DFT results

Fe₇Co in Im-3m, uniaxial strain ε = -3% along [110]
functional: PBE
volume: 11.3 A^3/atom

YZnTlC₂ in P-4m2
functional: rev-vdW-DF2
volume: 18.9 A^3/atom

Pb2Zn2SeTe3 in R3m
functional: PBE
volume: 35.9 A^3/atom

Cs₂PbO₃ in Cmcm
functional: PBEsol
volume: 22.1 A^3/atom

WMoN2 in Pmm2, -1.5% uniaxial strain along [100]
functional: PET-OMAD-S (machine-learned potential)
volume: 9.9 A^3/atom

AlB2-type ThAl₂
functional: LDA+SOC
volume: 22.3 A^3/atom
expt.: volume 23.13 Å³/atom (diffraction)

Sb₃AsSe₃ in R3m
functional: PET-MAD-S 1.6 (machine-learned potential)
volume: 34.2 A^3/atom

HfTiO₂ in P-6
functional: PBE
volume: 11.6 A^3/atom

chalcopyrite CuGaS₂
functional: PBEsol
volume: 18.6 A^3/atom
expt.: volume 18.72 Å³/atom (diffraction)

CeB₃C₃ in R3m
functional: PBEsol
volume: 9.4 A^3/atom

KO₃Cl in Pnma
functional: r²SCAN
volume: 16.9 A^3/atom
expt.: volume 17.35 Å³/atom (296 K, diffraction)

AlB2-type ZrB₂, under biaxial strain of -3.6% in the (0001) plane
functional: PBE
volume: 9.7 A^3/atom
expt.: unstrained ZrB2 (P6/mmm): volume 10.18 Å³/atom (diffraction)

KCl
functional: r²SCAN
volume: 31.1 A^3/atom
expt.: volume 31.08 Å³/atom (298 K, diffraction)

HfZrTi₂Si₄ in Pm
functional: SevenNet-l3i5 (machine-learned potential)
volume: 16.4 A^3/atom

Li₂PdIn in F-43m
functional: PBEsol
volume: 15.7 A^3/atom

InTe in I4/mcm, under biaxial strain of +3% in the (001) plane
functional: PBEsol
volume: 32.0 A^3/atom
expt.: unstrained InTe (Fm-3m): volume 29.22 Å³/atom (diffraction)

MgZnSn4O10 in Amm2, +1% biaxial strain in the (001) plane
functional: r²SCAN
volume: 13.2 A^3/atom

cubic GeTe in Fm-3m
functional: PET-OMAD-S (machine-learned potential)
volume: 25.7 A^3/atom
expt.: volume 27.16 Å³/atom (diffraction)

Sn₂SSeTe₂ in P3m1
functional: rev-vdW-DF2
volume: 28.2 A^3/atom

4H-ZnS, under biaxial strain of -0.8% in the (0001) plane
functional: PET-OMat-S+D3(BJ) (machine-learned potential)
volume: 19.3 A^3/atom
expt.: unstrained ZnS (4-layer polytype, P63mc): volume 19.81 Å³/atom (diffraction)

FePb₂TaO₆ in Pmna
functional: PBEsol
remark: not the ground state
volume: 12.6 A^3/atom

Rb6ClBr5 in C2/m
functional: SevenNet-l3i5 (machine-learned potential)
volume: 36.3 A^3/atom

HfZr₂VS₈ in P-4m2
functional: PBE
volume: 19.8 A^3/atom

CdZn₇S₆Te₂ in P3m1
functional: PET-OMAD-S (machine-learned potential)
volume: 22.0 A^3/atom

ReO3-type WO₃, under biaxial strain of -2% in the (110) plane
functional: PBEsol
volume: 13.5 A^3/atom
expt.: unstrained WO3 (P21/c): volume 13.22 Å³/atom (diffraction)

rock salt BaSe in Fm-3m, uniaxial strain ε = +2.4% along [111]
functional: PBEsol
volume: 35.4 A^3/atom
expt.: unstrained BaSe (Fm-3m): volume 35.94 Å³/atom (diffraction)

Na₂Mg₂CO in R3m
functional: PBEsol
volume: 15.4 A^3/atom

Ag₂CuAl in I-4m2
functional: r2SCAN+rVV10
volume: 15.0 A^3/atom

Ca₄CrRe₂O₁₂ in R-3m
functional: PBE+U
volume: 12.0 A^3/atom

Mg3ZnO4 in Pmmm, -1% uniaxial strain along [100]
functional: PBEsol
volume: 9.4 A^3/atom

cubic K₂SiF₆ in Fm-3m
functional: r²SCAN
volume: 14.4 A^3/atom
expt.: volume 14.95 Å³/atom (298 K, diffraction)

cubic perovskite CsHgF₃
functional: PET-MAD-S 1.6+D3(BJ) (machine-learned potential)
volume: 19.1 A^3/atom
expt.: volume 19.09 Å³/atom (diffraction)